Calculated properties

Within r²SCAN, Ti2O3(OH)2·2H2O (C2/m) is found to have a mean atomic volume of 8.9 Å³/atom.

K2ZrV2O8 (P-3) was studied in r²SCAN, where its mean atomic volume equals 17.9 Å³/atom.

Within r²SCAN+rVV10, KAcO2 (R-3m) is found to have a mean atomic volume of 19.8 Å³/atom.

In the lab, MnSe (F-43m) shows a volume of 24.64 Å³/atom (diffraction). Within r²SCAN, zinc-blende MnSe (F-43m) is found to have a mean atomic volume of 24.9 Å³/atom.